DFT results

With DFT-PBEsol, we obtain for o-P2O5 (remark: doubtful) a hole mass (harmonic mean over directions) of 5.635 m_e.
With AM05, we obtain for Sn2SiGeO8 in #47 ((001) biaxial strain, ε = -0.5%) a hole mass (harmonic mean over directions) of 1.806 m_e, an energy relative to the unstrained cell of 0.953 meV/atom and a mean in-plane stress, positive in tension of -2.882 GPa.
With DFT-r2SCAN, we obtain for Ba3ZrTi2O9 in P4/mmm (+4.5% shear strain between [110] and [001]) (remark: doubtful) a hole mass (harmonic mean over directions) of 1.317 m_e.
With DFT-r2SCAN, we obtain for YScAl2N4 in P4/mmm a hole mass (harmonic mean over directions) of 0.334 m_e.
Measurements on unstrained CdGa2S4 (I-4) find a hole mass of 0.59 m_e (single crystal, 10 K, analysis of measured exciton spectra). Calculations on CdGa2S4 in #227 (uniaxial [001] strain of -1.2%) with DFT-PBEsol (remark: doubtful) yield a hole mass (harmonic mean over directions) of 0.665 m_e.
With vdW-DF-C09, we obtain for Sc2GeSb2Te7 in #164 (remark: doubtful: the gap is so narrow that the bands may be inverted) a hole mass (harmonic mean over directions) of 1.206 m_e.
With r²SCAN+D3(BJ), we obtain for RbBe2BO3F2 in #155 (remark: doubtful) a hole mass (harmonic mean over directions) of 2.543 m_e.
With DFT-PBE, we obtain for KZrPBr2 in #187 a hole mass (harmonic mean over directions) of 1.181 m_e.
Calculations on InAl7P5As3 in #8 with DFT-PBE yield a hole mass (harmonic mean over directions) of 0.302 m_e.
Calculations on ordered Si0.75Ge0.25O2 in #12 with MS2 yield a hole mass (harmonic mean over directions) of 1.264 m_e.
Calculations on HfSi7C8 in #156 with GFN1-xTB (tight binding) yield a hole mass (harmonic mean over directions) of 1.646 m_e.
With PBEsol+U, we obtain for CuBiS2 in #62 ((001) plane strained biaxially by +3.6%, remaining dimensions unchanged) a hole mass (harmonic mean over directions) of 5.091 m_e.
Calculations on WMo3Se2Te6 in Cm (-1% uniaxial strain along [010]) with rev-vdW-DF2 yield a hole mass (harmonic mean over directions) of 2.260 m_e, an energy relative to the unstrained cell of 1.057 meV/atom and a uniaxial stress, positive in tension of -1.352 GPa.
With DFT-PBEsol, we obtain for SiGe5N8 in Pm (-3% biaxial strain in the (010) plane) (remark: doubtful) a hole mass (harmonic mean over directions) of 1.311 m_e and an energy relative to the unstrained cell of 29.93 meV/atom.
Calculations on Ca2TiSnO6 in #38 with LDA+U (remark: doubtful) yield a hole mass (harmonic mean over directions) of 1.562 m_e.
With DFT (LDA), we obtain for ordered AlSb0.5As0.5 in #115 a hole mass (harmonic mean over directions) of 0.192 m_e, a shear modulus (Hill average) of 35.13 GPa, a Young's modulus (Hill average) of 89.16 GPa, an elastic constant C11 of 118.4 GPa and an elastic constant C12 of 26.40 GPa.
Calculations on ordered In1.5Ga0.5S3 in #146 ((0001) biaxial strain, ε = -1.5%) with DFT-r2SCAN yield a hole mass (harmonic mean over directions) of 0.646 m_e, an energy relative to the unstrained cell of 4.939 meV/atom and a mean in-plane stress, positive in tension of -2.557 GPa.
With WC, we obtain for rock-salt BaS in #225 ((001) plane strained biaxially by +1.5%, remaining dimensions unchanged) a hole mass (harmonic mean over directions) of 0.539 m_e, an energy relative to the unstrained cell of 5.491 meV/atom and a mean in-plane stress, positive in tension of 1.727 GPa.
With DFT (LDA), we obtain for Al3PAs2 in #44 a hole mass (harmonic mean over directions) of 0.274 m_e, a shear modulus (Hill average) of 44.94 GPa, a Young's modulus (Hill average) of 113.3 GPa, a Poisson's ratio (Hill average) of 0.261 and a Vickers hardness (empirical estimate) of 6.786 GPa.
Calculations on ordered Sc0.875In0.125N in #166 ([0001]–[1-100] shear strain: +1.12%) with DFT-PBE (remark: doubtful: the gap is so narrow that the bands may be inverted) yield a hole mass (harmonic mean over directions) of 0.390 m_e.
With DFT-PBEsol, we obtain for KLiTa2O6 in #5 ((010) biaxial strain, ε = +2%) (remark: doubtful) a hole mass (harmonic mean over directions) of 1.624 m_e.
With DFT-PBE, we obtain for Ge2Sc2Te5 in #164 a hole mass (harmonic mean over directions) of 0.481 m_e.
With DFT-PBE, we obtain for CsScPBr in R3m (remark: doubtful) a hole mass (harmonic mean over directions) of 1.702 m_e.
Calculations on Cs3BrI2 in #139 with DFT-PBEsol yield a hole mass (harmonic mean over directions) of 1.129 m_e, a shear modulus (Hill average) of 4.76 GPa, a Young's modulus (Hill average) of 12.41 GPa, an elastic constant C11 of 16.58 GPa and an elastic constant C12 of 11.95 GPa.
With PBE+rVV10L, we obtain for ZrPtS4 in P2/m (-4.5% biaxial strain in the (100) plane) (remark: doubtful: the gap is so narrow that the bands may be inverted) a hole mass (harmonic mean over directions) of 0.518 m_e.
Calculations on willemite-II Si3N4 in #220 ((111) biaxial strain, ε = +0.5%) with GFN1-xTB (tight binding) (remark: doubtful) yield a hole mass (harmonic mean over directions) of 2.250 m_e.
With PW91, we obtain for Tl2InSbS4 in #112 a hole mass (harmonic mean over directions) of 0.643 m_e.
With GFN1-xTB (tight binding), we obtain for Mo4S6SeTe in #6 (remark: doubtful: it relaxed to a cell whose proportions differ from the given one's by over 8%) a hole mass (harmonic mean over directions) of 1.204 m_e.
Measurements on unstrained TiO2 (anatase, I41/amd) find a hole mass of 0.8 m_e (298 K). With DFT-PBE, we obtain for TiO2 in #154 ((0001) plane strained biaxially by +2.4%, remaining dimensions unchanged) (remark: doubtful) a hole mass (harmonic mean over directions) of 1.723 m_e and an energy relative to the unstrained cell of 11.41 meV/atom.
With GLLB-SC, we obtain for ScAlO3 in #155 (remark: doubtful) a hole mass (harmonic mean over directions) of 1.419 m_e.
Calculations on beta-Sn3N4 with RPBE+D3 (remark: doubtful: the gap is so narrow that the bands may be inverted) yield a hole mass (harmonic mean over directions) of 2.492 m_e.
With DFT-PBEsol, we obtain for Li2TaNbO6 in #5 (remark: doubtful) a hole mass (harmonic mean over directions) of 1.462 m_e.